With HSEsol, we obtain for Cs2PdCl6 [Fm-3m] an atomic volume of 30 Å3/atom.
With r²SCAN+U, we obtain for CuCrF6 [P21/c] an atomic volume of 11 Å3/atom.
With r2SCAN, we obtain for NaTa2BS2 [R3m] an atomic volume of 16 Å3/atom.
With r2SCAN, we obtain for SrLaMgReO6 [P21] an atomic volume of 12 Å3/atom.
With r2SCAN, we obtain for U2PS [R-3m] an atomic volume of 22 Å3/atom.
With optB86b-vdW, we obtain for Na4PdSe2S [Immm] an atomic volume of 22 Å3/atom.
Calculations on Li2Mn3CuP3 [P-4m2] with r2SCAN yield an atomic volume of 16 Å3/atom.
Calculations on monoclinic double perovskite strontium yttrium niobate with r2SCAN yield an atomic volume of 14 Å3/atom. Experimentally, it has a volume of 14.05 Å³/atom (293 K, diffraction).
With r²SCAN+U, we obtain for FeThI5Br [Cc] an atomic volume of 42 Å3/atom.
With r2SCAN, we obtain for GeNb2Te4 [P21/c] an atomic volume of 28 Å3/atom.
With r²SCAN+U, we obtain for Mn2O5 [Cmmm] an atomic volume of 11 Å3/atom.
Calculations on Pr2Mg5Bi5 [R-3m] with r2SCAN yield an atomic volume of 30 Å3/atom.
With r2SCAN, we obtain for ScCoGe [Pnma] an atomic volume of 15 Å3/atom.
Calculations on potassium metaborate (KBO2) [R-3c] with r²SCAN+rVV10 yield an atomic volume of 14 Å3/atom. Experiment gives KBO2 (R-3c) a volume of 14.37 Å³/atom (diffraction).
Calculations on MnNi3Be4 [I4/mmm] with PBEsol yield an atomic volume of 9 Å3/atom.
With r²SCAN+U+rVV10, we obtain for bismuth manganite (BiMnO3) [Cc] an atomic volume of 12 Å3/atom.
Calculations on Li4CrMn2P3 [P21/m] with r2SCAN yield an atomic volume of 15 Å3/atom.
Calculations on lanthanum iodide (LaI3) [P63/m] with PBEsol yield an atomic volume of 38 Å3/atom.
Calculations on HgTa3Te6 [P-3m1] with r²SCAN+rVV10 yield an atomic volume of 28 Å3/atom.
With r²SCAN+rVV10, we obtain for Na2Mn2OS2 [I4/mmm] an atomic volume of 17 Å3/atom.
Calculations on Li2AgSb [Fm-3m] with r²SCAN+rVV10 yield an atomic volume of 17 Å3/atom. In experiments on Li2AgSb (F-43m), the volume is 17.83 Å³/atom (diffraction).
Calculations on calcium (Ca) [Im-3m] with r2SCAN yield an atomic volume of 43 Å3/atom. In experiments on Ca (Fm-3m), the volume is 43.93 Å³/atom (298 K, diffraction).
Calculations on Ba3Al2Si3 [P-62m] with r2SCAN yield an atomic volume of 31 Å3/atom.
Calculations on KSc2F7 [Cmmm] with PBE yield an atomic volume of 15 Å3/atom.
Calculations on CsCuThSe3 [P21/m] with r2SCAN yield an atomic volume of 32 Å3/atom.
With r2SCAN, we obtain for Cu2NiO4 [Pmma] an atomic volume of 10 Å3/atom.
With r2SCAN, we obtain for Ca2Co2Si [C2/c] (no spin) an atomic volume of 18 Å3/atom.
Calculations on Ni2O2(OH) [Cmc21] with r²SCAN+U yield an atomic volume of 9 Å3/atom.
With rev-vdW-DF2, we obtain for RbAsSeS [Cm] an atomic volume of 30 Å3/atom.
Calculations on Cu2SiTe3 [Imm2] with r2SCAN yield an atomic volume of 26 Å3/atom.
Calculations on Cl2·H2O [P21] with r2SCAN yield an atomic volume of 18 Å3/atom.
With r2SCAN, we obtain for LaNi2Sn2 [I4/mmm] (no spin) an atomic volume of 20 Å3/atom.